First-principles data

SrCu$_2$Sn$_2$ (I4/mmm) by r²SCAN -> volumetric mass density 6.68 g/cc, formation energy ΔE$_{cp}$ relative to the most competing phases 25 meV per atom, atomization energy per atom 3.57 eV atom⁻¹, density of states at the Fermi energy 0.31 per eV per atom
BaCu2Ge2 (I4/mmm) by r²SCAN -> average volume per atom 20 Å3/atom
Ag$_2$GeS$_3$ (Cmc2$_1$) by r²SCAN -> net magnetic moment μ 0.0 μB/atom
Ca$_2$PI (R-3m) by r²SCAN -> high-frequency dielectric constant ε$_∞$ (r2SCAN) 5.45
Ba$_2$SbBr (R-3m) by HSE -> theoretical bandgap 1.5 eV
Ca$_2$BiCl (R-3m) by r²SCAN -> high-frequency dielectric constant ε$_∞$ (r2SCAN) 6.64
tetragonal silver gallium sulfide by HSE -> theoretical minimum direct band gap 2.25 eV [measured: band gap = 2.73 eV (chalcopyrite, 300 K)]
Sr$_2$PBr (R-3m) by HSE -> theoretical bandgap 2.2 eV
Sr2PI (R-3m) by PET-OMAD, Reuss's bound at 300 K (on a structure that the potential relaxed and DFT didn't) -> K$_R$ (300 K, MLIP) 26 GPa
K2PtCl6-type rubidium hexachlorotitanate by r²SCAN+rVV10 -> average volume per atom 27 Å3/atom [measured: volume = 27.13 Å³/atom (diffraction)]
YInSe2 (R-3m) by r²SCAN+rVV10 -> net magnetic moment μ 0.0 μB/atom
potassium hexabromotitanate (K$_2$TiBr$_6$) (Fm-3m) by PBEsol, harmonic -> lowest Γ-point optical phonon frequency (PBEsol, negative if imaginary) -25 1/cm, PBEsol maximum zone-center phonon frequency without the nonanalytic term 249 1/cm, lowest phonon frequency at cell-doubling q-points (PBEsol, negative if imaginary) -24 1/cm, GGA-PBEsol frequency of the leading phonon instability (negative, 0 if absent) -25 1/cm, upper edge of the PBEsol phonon spectrum 303 1/cm
vacancy-ordered double perovskite rubidium hafnium chloride (Fm-3m) by r²SCAN+rVV10 -> net magnetic moment μ 0.0 μB/atom
vacancy-ordered double perovskite cesium hexachlorostannate by r²SCAN+rVV10 -> average volume per atom 30 Å3/atom [measured: volume = 30.77 Å³/atom (diffraction)]
Zn2SnS4 (I-42m) by r²SCAN -> average volume per atom 23 Å3/atom
Ag2SiS3 (Cmc21) by r²SCAN -> high-frequency dielectric constant ε$_∞$ (r2SCAN) 6.09
cubic K2SnCl6 (Fm-3m) by r²SCAN+rVV10 -> bulk modulus B$_0$ 20 GPa [measured: bulk modulus = 14.3 GPa]
Zn2VN3 (Cmc21) by r²SCAN -> net magnetic moment μ 0.0 μB/atom
B20 manganese monosilicide by r²SCAN -> shear modulus G 106 GPa, Young modulus 268 GPa
BeIn$_2$S$_4$ (I-42m) by r²SCAN -> theoretical volume deformation potential of the minimum direct band gap -2.83 eV
Rb$_2$ZrBr$_6$ (Fm-3m) by r²SCAN+rVV10 -> volumetric mass density 4.14 g/cc, formation energy ΔE$_{cp}$ relative to the most competing phases -78 meV per atom, atomization energy per atom 3.70 eV atom⁻¹
BeGa$_2$S$_4$ (I-42m) by r²SCAN -> high-frequency dielectric constant ε$_∞$ (r2SCAN) 5.50
chalcopyrite magnesium silicon nitride by r²SCAN -> net magnetic moment μ 0.0 μB/atom
chalcopyrite CuGaS2 (I-42d) by r²SCAN -> net magnetic moment μ 0.0 μB/atom